GW (G0W0 from PBE) gives ordered AlTe$_{0.25}$Se$_{0.25}$S$_{0.5}$ [#156] (at 3 GPa) a calculated smallest direct gap of 2.255 eV.
GGA-PBE predicts that Co [Im-3m] has a density of states within about 0.2 eV of the Fermi level of 1.436 states/eV per atom, a mean Fermi velocity of 3.332 10⁵ m/s, a spin polarisation near the Fermi level of -79.70 % and a largest spin moment on one atom of 1.809 μB. Experiment gives Co (Im-3m) an ordered moment of 1.7 μB (film, for Co).
DFT-LDA predicts that PbFCl [#216] has a lowest optical phonon at the zone centre (negative if imaginary) of 56.01 cm⁻¹, a mean electronic relative permittivity of 4.213, a long-wavelength refractive index (mean over directions) of 2.053 and a birefringence (extraordinary less ordinary index) of 0.000. When PbFCl (P4/nmm) is measured, the refractive index is 2.15 (single crystal, at 420 nm).
PET-OMat-S (machine-learned potential) gives In$_{2}$AlAsSb$_{2}$ [#156] (+1% biaxial strain in the (0001) plane) an energy relative to the unstrained cell of 1.811 meV/atom and a mean in-plane stress, positive in tension of 0.896 GPa.
r²SCAN+D3(BJ) predicts that Cd2SnZnO4 [Pm] has a lattice constant a of 5.810 Å, a lattice constant b of 3.420 Å, a lattice constant c of 5.912 Å, a density of 6.694 g/cm³, a mean distance to the nearest neighbour of 2.048 Å and a β of the conventional cell of 92.97 °.
PBE+D3(BJ) predicts that TiMoS$_{4}$ [#187] has a volume of 17.7 Å³/atom.
PET-MAD-S 1.6 (machine-learned potential) predicts that Pb2CGe [Cm] has a shear modulus (Hill average) of 27.53 GPa, a Young's modulus (Hill average) of 71.27 GPa, a Poisson's ratio (Hill average) of 0.294, a longitudinal speed of sound in a polycrystal of 3.363 km/s, a transverse speed of sound in a polycrystal of 1.816 km/s and an elastic Debye temperature of 206.9 K.
HSE06@PBE gives CdSn2GeO4 [Cm] (at 1.5 GPa) a calculated band gap of 1.28 eV.
GGA-PBEsol gives V$_{6}$O$_{7}$F$_{5}$ [#38] (Amm2 order with 62% unlike pairs) a density of states within about 0.4 eV of the Fermi level of 0.516 states/eV per atom, a spin polarisation near the Fermi level of 94.40 % and a largest spin moment on one atom of 1.565 μB.
r²SCAN+D3(BJ)-ATM predicts that Zr$_{3}$C$_{2}$N [#162] (remark: doubtful: it includes the strain energy of another functional's geometry) has a formation energy of -1.22 eV/atom.
GGA-PBEsol predicts that Pr$_{2}$O$_{2}$S [#164] has a magnetic moment of 0.80 μB/atom.
r²SCAN predicts that NaCuO [P4/mmm] has a calculated band gap of 0.73 eV.
SCAN gives Ba$_{2}$BiTaO$_{6}$ [#123] (at 16 GPa) a density of states within about 0.2 eV of the Fermi level of 0.112 states/eV per atom.
DFT-LDA predicts that ordered NbAs$_{0.5}$P$_{0.5}$ [#44] (-1.5% biaxial strain in the (001) plane) has a longest distance from P to its first shell of neighbours of 2.510 Å and a strain normal to the (001) plane of 1.567 %.
GGA-PBE predicts that a nanosheet of ordered AlSe$_{0.5}$S$_{0.5}$ has a mean distance to the nearest neighbour of 2.378 Å, a height between the outermost atoms of 5.051 Å, a lattice constant a of 3.681 Å, a lattice constant b of 19.10 Å and a mean distance from the Al site to its 4 nearest neighbours of 2.450 Å.
SCAN gives PbSiSb$_{2}$ [#160] a density of states within about 0.2 eV of the Fermi level of 0.441 states/eV per atom and a mean Fermi velocity of 7.123 10⁵ m/s.
WC predicts that CoPd$_{2}$NiAl$_{4}$ [#107] has a density of states within about 0.2 eV of the Fermi level of 0.523 states/eV per atom, a spin polarisation near the Fermi level of -8.24 % and a largest spin moment on one atom of 0.379 μB.
r²SCAN predicts that Sc5Al2Sb7 [C2/m] has a mean distance from the Sb site to its 6 nearest neighbours of 2.935 Å.
GLLB-SC gives KI [Fm-3m] a hole mass (harmonic mean over directions) of 1.272 m_e.
GGA-PBE predicts that In$_{2}$GaAs$_{3}$ [#36] has a density of 5.269 g/cm³, a mean distance to the nearest neighbour of 2.553 Å, a lattice constant a of 12.78 Å, a lattice constant b of 7.383 Å, a lattice constant c of 7.002 Å and a mean distance from the As site to its 4 nearest neighbours of 2.618 Å.
GGA-PBEsol predicts that Cs3RbLi2In2I12 [R3m] has an electron effective mass of 0.38 m_e.
r²SCAN+D3(BJ) gives 2H delafossite CuGaO$_{2}$ (+3% biaxial strain in the (0001) plane) (remark: doubtful) a hole mass (harmonic mean over directions) of 3.240 m_e.
GGA-PBE predicts that ordered CdS$_{0.6}$Se$_{0.2}$Te$_{0.2}$ [#44] has a formation energy of -0.58 eV/atom.
GGA-PBEsol predicts that cubic perovskite KNbO$_{3}$ (+2% biaxial strain in the (001) plane, other dimensions held) has a mean distance to the nearest neighbour of 2.180 Å, a shortest distance from Nb to its first shell of neighbours of 1.993 Å and a longest distance from Nb to its first shell of neighbours of 2.033 Å.
GGA-PBE predicts that ordered In$_{0.8}$Ga$_{0.2}$P [#44] (+3% uniaxial strain along [001]) has a hole mass (harmonic mean over directions) of 0.080 m_e, an energy relative to the unstrained cell of 4.455 meV/atom and a uniaxial stress, positive in tension of 1.931 GPa.
GGA-PBEsol gives SiHfS4 [Cmmm] a volume of 19.3 Å³/atom.
r²SCAN gives Cs2ZrWCl6 [P-3m1] (remark: doubtful: it includes the strain energy of another functional's geometry) a formation energy of -1.58 eV/atom.
PET-MAD-S 1.6 (machine-learned potential) predicts that Al$_{2}$B$_{4}$N$_{5}$P [#156] (remark: doubtful: it includes the strain energy of another functional's geometry) has a formation energy of -0.45 eV/atom.
RPBE gives ZnPtO$_{3}$ [#63] (at 2 GPa) (remark: doubtful) a hole mass (harmonic mean over directions) of 1.467 m_e.
PET-OMat-S (machine-learned potential) predicts that CdMnS$_{2}$ [#12] (+3% biaxial strain in the (001) plane) has an energy relative to the unstrained cell of 14.08 meV/atom and a mean in-plane stress, positive in tension of 3.800 GPa.
PET-OMat-S+D3(BJ) (machine-learned potential) gives Ga2PAs [R3m] (on the lattice of In2PAs) a bulk modulus of 19 GPa.
revTPSS predicts that Au [#229] has a volume of 17.1 Å³/atom. Experiment gives Au (Fm-3m) a volume of 16.88 Å³/atom (293 K, diffraction).